DFT results

TiWFe3Be (P63mc) by DFT-PBEsol -> ΔHf -0.23 eV per atom
VTaI6 (#43) by DFT-r2SCAN -> mass density 5.09 g/cc, energy relative to the most stable decomposition products 40 meV atom⁻¹, cohesive energy 3.15 eV per atom
V4Si (#115) by DFT-r2SCAN -> mass density 5.96 g/cc, energy relative to the most stable decomposition products 10 meV atom⁻¹, cohesive energy 5.08 eV per atom, N(EF) 1.22 per eV per atom
AlGaMnS4 (#156) by r2SCAN+rVV10 (remark: with a gain too small to trust) -> spin-spiral rotation angle per unit length 653 ° per nm, spin-spiral period length 2π/q 6 angstrom, canting angle from collinear alignment of the spin spiral's closest spins that rotate relative to each other 60 °
Zr2CuN3 (#193) by DFT-r2SCAN -> mass density 6.36 g/cc, energy relative to the most stable decomposition products 228 meV atom⁻¹, cohesive energy 6.12 eV per atom
HgCs2O2 (#139) by DFT-r2SCAN -> volume 28.4 Å³ per atom; vs experimental value: volume 27.46 Å³/atom (diffraction)
Al3CO2 (#143) by r2SCAN+rVV10 -> net magnetization 0.00 Bohr magnetons per atom
WCo3N5 (#156), ISPIN = 1 by DFT-r2SCAN -> mass density 7.97 g/cc, cohesive energy 5.11 eV per atom, N(EF) 0.554 per eV per atom
MnYB2 (#62), double counting: fixed, bands: r2scan, kelvin: 600 by r2SCAN+DMFT at 600 K with a fixed double counting, paramagnetic -> energy gap from paramagnetic DMFT 0.0 eV, DMFT local moment m_loc on long timescales 1.03 Bohr magnetons, max. local √⟨m_z²⟩ (DMFT) 2.26 Bohr magnetons
SnCo2NiO6 (#2) by r2SCAN+U+rVV10 -> net magnetization 0.00 Bohr magnetons per atom
MoY (#12) by DFT-r2SCAN -> calculated electronic band gap 0.00 eV
Hf2ON2 (#36) by DFT-HSE06 -> volume 20.1 Å³ per atom
LiHoCdP2 (P-3m1) by DFT-r2SCAN -> mass density 5.72 g/cc, energy relative to the most stable decomposition products 50 meV atom⁻¹
Mn2FeP (Pmmm) by DFT-r2SCAN -> mass density 6.60 g/cc, energy relative to the most stable decomposition products 173 meV atom⁻¹, cohesive energy 3.87 eV per atom, N(EF) 0.32 per eV per atom
Zn2InNbN4 (Pc) by DFT-r2SCAN -> net magnetization 0.00 Bohr magnetons per atom
Be8MgP6 (#166) by DFT-r2SCAN -> volume 13.6 Å³ per atom
AuSbO2 (#2) by r2SCAN+rVV10 -> net magnetization 0.00 Bohr magnetons per atom
IrBaRa2O6 (#2) by DFT-HSE06 -> calculated electronic band gap 1.91 eV
MoCoF7 (#74) by r2SCAN+U+rVV10 -> volume 14.7 Å³ per atom
Heusler AlVNi2 by r2SCAN, harmonic -> lowest zone-centre optical mode frequency calculated with r2SCAN (negative if imaginary) 124 cm^-1, highest q = 0 phonon frequency from the analytic part of the r2SCAN dynamical matrix 340 cm^-1, lowest r2SCAN phonon frequency at zone-boundary points q = G/2 (negative if imaginary) 58 cm^-1, largest imaginary phonon frequency (r2SCAN, given as negative, 0 if none) 0 cm^-1, maximum phonon frequency (r2SCAN) 358 cm^-1, average phonon frequency (r2SCAN) 197 cm^-1
zirconyl oxalate (#66) by r2SCAN+rVV10 -> ΔHf -2.10 eV per atom
GeRu2O7 (#52) by r2SCAN+rVV10 -> volume 10.1 Å³ per atom
AlN3 (#5) by DFT-HSE06 -> calculated smallest valence-to-conduction band separation at the same k-point 1.85 eV
NaScGaZr2N5 (R3m) by DFT-HSE06 -> calculated electronic band gap 1.29 eV